Calculated properties

* Ti3Ge (Pm-3n): PET-MAD-S 1.6 (machine-learned potential) volume per atom 15.8 Å³ per atom
* Ni2GaSiGe2 (P1): DFT-PBEsol volume per atom 13.9 Å³ per atom
* BaSrC4 (Cm), 1 + 1 superlattice: DFT (LDA) volume per atom 19.9 Å³ per atom
* Cu2AuS2 (I4/mmm): MS0 volume per atom 17.2 Å³ per atom
* NiTiGe (Pnma): DFT-PBEsol volume per atom 13.5 Å³ per atom
* Cu4AuAg (Amm2), (1,1) superlattice: EAM (force field) volume per atom 13.8 Å³ per atom
* BiAl2Rb2AsH2 (Pc), (2,2) superlattice: DFT-PBEsol volume per atom 25.5 Å³ per atom
* GaAlCoIr2FeMn2 (P-4m2), (2,2) superlattice: DFT-HSE06 volume per atom 13.7 Å³ per atom
* AuSn2 (Fm-3m): SevenNet-l3i5 (machine-learned potential) volume per atom 26.2 Å³ per atom [observed: AuSn2 (Pbca): volume 23.88 Å³/atom (diffraction)]
* NaLiTi2S4 (P2/m), 1 + 1 superlattice: r2SCAN+rVV10 volume per atom 16.9 Å³ per atom
* Pt3Ti2 (Cmcm): DFT-r2SCAN volume per atom 15.6 Å³ per atom
* Ir2SrB2 (Fddd): DFT-PBEsol volume per atom 15.1 Å³ per atom [observed: volume 15.19 Å³/atom (diffraction)]
* PtMoSi (Pnma): PET-MAD-S 1.6 (machine-learned potential) volume per atom 14.3 Å³ per atom
* Na2SiO3 (disodium metasilicate) (Cmc21): DFT-r2SCAN volume per atom 12.7 Å³ per atom [observed: volume 12.58 Å³/atom (diffraction)]
* CaC2-type barium dioxide: DFT-HSE06 volume per atom 16.5 Å³ per atom [observed: volume 16.33 Å³/atom (diffraction)]
* 4H-carborundum: PET-OMat-S (machine-learned potential) volume per atom 10.5 Å³ per atom [observed: SiC (R3m): volume 10.36 Å³/atom (diffraction)]
* U2SbAsSe2 (P21/m), 2 + 2 superlattice: DFT-PBEsol volume per atom 22.2 Å³ per atom
* Al3Ru2 (I4/mmm): PET-OMat-S (machine-learned potential) volume per atom 13.8 Å³ per atom
* RhCoBaAsP (C222), (2,2) superlattice: DFT-PBEsol volume per atom 19.1 Å³ per atom
* InScTeSe (Pm), (2,2) superlattice: DFT-PBEsol volume per atom 29.2 Å³ per atom
* NiPt2MnFe2 (P4mm): DFT-r2SCAN (remark: not the ground state) volume per atom 13.4 Å³ per atom
* Cd2K2TlRbO4 (P4mm), (2,2) superlattice: SevenNet-l3i5+D3(BJ) (machine-learned potential) volume per atom 22.5 Å³ per atom
* PdNiNb (Pmmm), (1,1) superlattice: DFT-PBEsol volume per atom 14.0 Å³ per atom
* PbSnIr (P4/nmm), (1,1) superlattice: DFT (LDA) volume per atom 22.0 Å³ per atom
* Sc4BC (P-4m2), (2,2) superlattice: PET-MAD-S 1.6 (machine-learned potential) volume per atom 18.8 Å³ per atom
* IrAgCo6Ta2Nb2 (R3m), (1,1) superlattice: MACE-MPA-0 (machine-learned potential) volume per atom 13.7 Å³ per atom
* MgCaSrBa (Pm), (2,2) superlattice: OFR2 volume per atom 43.7 Å³ per atom
* Ti2PbBaS6 (P4/mmm), (2,2) superlattice: DFT-PBEsol volume per atom 21.2 Å³ per atom
* Ag2GeSTe2 (Cmc21): DFT-HSE06 volume per atom 28.1 Å³ per atom
* InAgAu4 (Cmmm): DFT-HSE06 volume per atom 18.2 Å³ per atom
* GaAlCuAgSe2Te2 (C2), (1,1) superlattice: PET-OMat-S+D3(BJ) (machine-learned potential) volume per atom 25.7 Å³ per atom
* CdHgAs2P2 (C2), 1 + 1 superlattice: PET-OMAD-S (machine-learned potential) volume per atom 23.4 Å³ per atom